We ran DFT-r2SCAN on KPd3O4 (Pm-3n) and found that its theoretical density is 7.26 g/cm³, its ΔE vs. competing phases is 72 meV atom⁻¹, its cohesive energy E$_c$ is 3.82 eV per atom and its density of states at the Fermi energy is 0.64 per eV per atom.

We ran DFT-r2SCAN on orthorhombic Ca$_2$NbO$_4$Br (Pbcm, No. 57) and found that its theoretical density is 3.90 g/cm³, its ΔE vs. competing phases is 50 meV atom⁻¹ and its cohesive energy E$_c$ is 5.92 eV per atom.

When orthorhombic Gd$_2$Os (Pnma, No. 62) is calculated with DFT-r2SCAN, the theoretical density is 11.48 g/cm³, the ΔE vs. competing phases is 65 meV atom⁻¹, the cohesive energy E$_c$ is 5.52 eV per atom and the density of states at the Fermi energy is 0.71 per eV per atom.

We ran DFT-r2SCAN on orthorhombic Sr$_2$NiGe$_3$ (Fmmm, No. 69) and found that its theoretical density is 5.31 g/cm³, its ΔE vs. competing phases is -14 meV atom⁻¹, its cohesive energy E$_c$ is 3.93 eV per atom and its density of states at the Fermi energy is 0.42 per eV per atom.

When tetragonal Sr$_2$PoTe (P4/nmm, No. 129) is calculated with DFT-r2SCAN, the theoretical density is 5.45 g/cm³, the ΔE vs. competing phases is 3 meV atom⁻¹ and the cohesive energy E$_c$ is 3.91 eV per atom.

We ran DFT-r2SCAN on orthorhombic Sc$_4$CoPt$_3$ (Pmmm, No. 47) and found that its theoretical density is 9.91 g/cm³, its ΔE vs. competing phases is 8 meV atom⁻¹, its cohesive energy E$_c$ is 5.82 eV per atom and its density of states at the Fermi energy is 0.31 per eV per atom.

We ran DFT-r2SCAN on orthorhombic PuNi$_2$Ga (Pmma, No. 51) and found that its theoretical density is 11.04 g/cm³, its ΔE vs. competing phases is 1 meV atom⁻¹, its cohesive energy E$_c$ is 4.28 eV per atom and its density of states at the Fermi energy is 0.61 per eV per atom.

We ran DFT-r2SCAN on NaPtCu (Imma) and found that its theoretical density is 9.60 g/cm³, its ΔE vs. competing phases is -20 meV atom⁻¹, its cohesive energy E$_c$ is 3.81 eV per atom and its density of states at the Fermi energy is 0.37 per eV per atom.

We ran r²SCAN+rVV10 on GeSb4Se7 (P-3m1) and found that its theoretical density is 5.84 g/cm³, its ΔE vs. competing phases is 24 meV atom⁻¹ and its cohesive energy E$_c$ is 3.09 eV per atom.

When CaNi2F6 (P-31m) is calculated with DFT-r2SCAN, the theoretical density is 3.96 g/cm³, the ΔE vs. competing phases is 17 meV atom⁻¹ and the cohesive energy E$_c$ is 4.75 eV per atom.

We ran DFT-r2SCAN on B2 LiPd and found that its theoretical density is 7.26 g/cm³, its ΔE vs. competing phases is 23 meV atom⁻¹, its cohesive energy E$_c$ is 3.23 eV per atom and its density of states at the Fermi energy is 0.28 per eV per atom.

When monoclinic Ag$_8$Hg$_3$Ge$_4$RuTe$_8$S$_8$ (C2, No. 5) is calculated with r²SCAN+rVV10, the theoretical density is 6.23 g/cm³, the ΔE vs. competing phases is 120 meV atom⁻¹ and the cohesive energy E$_c$ is 3.10 eV per atom.

Experimentally, Cu2ZnSiSe4 (orthorhombic, Pmn21) has a density of 5.22 g/cm³ (experimental density). We ran r²SCAN+rVV10 on wurtz-kesterite copper zinc silicon selenide and found that its theoretical density is 5.34 g/cm³, its ΔE vs. competing phases is 0 meV atom⁻¹ and its cohesive energy E$_c$ is 3.67 eV per atom.

When orthorhombic YCuSi$_2$ (Cmcm, No. 63) is calculated with DFT-r2SCAN, the theoretical density is 5.15 g/cm³, the ΔE vs. competing phases is 52 meV atom⁻¹, the cohesive energy E$_c$ is 4.95 eV per atom and the density of states at the Fermi energy is 0.17 per eV per atom.

When tetragonal Zn$_2$GeSe$_4$ (I$\bar{4}$, No. 82) is calculated with DFT-r2SCAN, the theoretical density is 5.15 g/cm³, the ΔE vs. competing phases is 16 meV atom⁻¹ and the cohesive energy E$_c$ is 3.02 eV per atom.

We ran r²SCAN+rVV10 on rhombohedral ordered ZnTe$_{0.25}$Se$_{0.75}$ (R3m, No. 160) and found that its theoretical density is 5.45 g/cm³, its ΔE vs. competing phases is 23 meV atom⁻¹ and its cohesive energy E$_c$ is 2.88 eV per atom.

We ran DFT-r2SCAN on monoclinic Ti$_3$Ta$_2$C$_4$ (C2/m, No. 12) and found that its theoretical density is 8.84 g/cm³, its ΔE vs. competing phases is 35 meV atom⁻¹, its cohesive energy E$_c$ is 7.60 eV per atom and its density of states at the Fermi energy is 0.28 per eV per atom.

When orthorhombic NaGe$_2$N$_3$ (Cmc2$_1$, No. 36) is calculated with DFT-r2SCAN, the theoretical density is 4.78 g/cm³, the ΔE vs. competing phases is -124 meV atom⁻¹ and the cohesive energy E$_c$ is 4.21 eV per atom.

When Sr2La2O5 (Cmce) is calculated with DFT-PBEsol, the theoretical density is 6.34 g/cm³ and the ΔE vs. competing phases is 56 meV atom⁻¹.

As measured, Sc2O3 (Ia-3) has a density of 3.864 g/cm³ (powder, given as specific gravity) and a cohesive energy of 7.03 eV per atom (with the zero-point motion left in, extrapolated to 0 K, from enthalpies of formation and atomisation). When cubic scandium oxide (Ia$\bar{3}$, No. 206) is calculated with DFT-r2SCAN, the theoretical density is 3.85 g/cm³ and the cohesive energy E$_c$ is 7.17 eV per atom.

We ran r²SCAN+U on Mg2Mn(PO4)2 (P21/c) and found that its theoretical density is 2.96 g/cm³ and its ΔE vs. competing phases is 4 meV atom⁻¹.

We ran r²SCAN+rVV10 on orthorhombic LaZn$_3$Ge (Cmcm, No. 63) and found that its theoretical density is 7.15 g/cm³, its ΔE vs. competing phases is -5 meV atom⁻¹, its cohesive energy E$_c$ is 3.21 eV per atom and its density of states at the Fermi energy is 0.30 per eV per atom.

We ran DFT-r2SCAN on tetragonal TiBe$_3$Cd$_4$Sn$_8$P$_{16}$ (I$\bar{4}$, No. 82) and found that its theoretical density is 4.41 g/cm³, its ΔE vs. competing phases is 82 meV atom⁻¹ and its cohesive energy E$_c$ is 3.35 eV per atom.

We ran DFT-r2SCAN on monoclinic Ba$_2$GeSe$_4$ (P2$_1$/m, No. 11) and found that its theoretical density is 4.98 g/cm³, its ΔE vs. competing phases is -42 meV atom⁻¹ and its cohesive energy E$_c$ is 4.18 eV per atom.